Computed values

According to r2SCAN, thallium gallium selenide [I-4m2] has a calculated band gap of 1.11 eV. Experimentally, TlGaSe2 (monoclinic, C2/c) has a band gap of 1.95 eV (indirect).
At the an optimally tuned hybrid with spin-orbit coupling level, ZnMg3Se4 [I-42m] shows a calculated band gap of 4.22 eV.
According to r2SCAN+U+rVV10, cobalt(IV) oxide [R-3m] has a calculated band gap of 1.35 eV.
At the HSE06 level, K2AgBi [Cmcm] shows a calculated band gap of 1.27 eV.
At the r2SCAN+rVV10 level, zircon-type scandium orthophosphate [I4_1/amd] shows a calculated band gap of 5.24 eV. Experimentally, it has an optical gap of 7.5 eV (powder, exciton peak in VUV luminescence excitation spectrum).
At the r2SCAN+rVV10 level, 1T-Sc2CCl2 [P-3m1] shows a calculated band gap of 1.09 eV.
According to HSE06, BeGa2SnAs4 [I-4] has a calculated band gap of 1.28 eV.
At the r2SCAN+U level, CrSnOsO6 [P42nm] shows a calculated band gap of 0.35 eV.
According to HSE06, cubic double perovskite strontium aluminum tantalate has a calculated band gap of 5.23 eV.
According to HSE06, pre-perovskite lead titanium oxide has a calculated band gap of 3.45 eV.
At the HSE06 level, SnMnLi2Se4 [I-4] shows a calculated band gap of 2.55 eV. As measured, SnMnLi2Se4 (orthorhombic) has a band gap of 2.03 eV.
At the HSE06 level, NaSrCu2F7 [C2/c] shows a calculated band gap of 4.19 eV.
At the r2SCAN level, SrPbScOsO6 [Cm] shows a calculated band gap of 0.56 eV.
According to HSE06, AgSbP2S6 [P-31c] has a calculated band gap of 1.90 eV.
At the r2SCAN level, FeMnLaP2 [I-4m2] shows a calculated band gap of 0.00 eV.
According to r2SCAN+rVV10, Tl3SO4F [Fm-3m] has a calculated band gap of 2.81 eV.